DFT results

monoclinic VTaS5 (space group Pm)
functional: GGA-PBE
average volume per atom: 28 Å³ per atom

C15 Laves phase BaPd2 (space group Fd-3m)
functional: GGA-PBEsol
average volume per atom: 21 Å³ per atom

monoclinic PdP2 (space group C2/c)
functional: MACE-MPA-0 (machine-learned potential)
average volume per atom: 17 Å³ per atom

orthorhombic SnO2 (space group Pccn)
functional: GGA-PBEsol
average volume per atom: 18 Å³ per atom
experiment: SnO2 (P42/mnm): volume = 11.97 Å³/atom (diffraction)

monoclinic PtZrS4 (space group P2/m), uniaxial [010] strain of +2.4%
functional: PBE+D3(BJ)
average volume per atom: 20 Å³ per atom

orthorhombic ordered Ti1.5Zr0.5N (space group Amm2), at 15 GPa
functional: r²SCAN
average volume per atom: 12 Å³ per atom

Sr2TiN2F2 (space group I4/mmm), at 10 GPa
functional: GGA-PBEsol
average volume per atom: 13 Å³ per atom

trigonal CoBaO2 (space group P3121)
functional: rigid-ion Morse (force field)
average volume per atom: 17 Å³ per atom
experiment: volume = 16.62 Å³/atom (diffraction)

trigonal PbSiGe2 (space group P3m1), at 6 GPa
functional: GGA-PBE
average volume per atom: 25 Å³ per atom

hexagonal ScN (space group P63/mmc)
functional: GGA-PBE
average volume per atom: 14 Å³ per atom
experiment: ScN (Fm-3m): volume = 10.94 Å³/atom (diffraction)

rhombohedral Ni3IrSi8 (space group R-3m)
functional: r²SCAN
average volume per atom: 14 Å³ per atom

hexagonal OsNa2O4 (space group P-62m)
functional: SevenNet-l3i5 (machine-learned potential)
average volume per atom: 12 Å³ per atom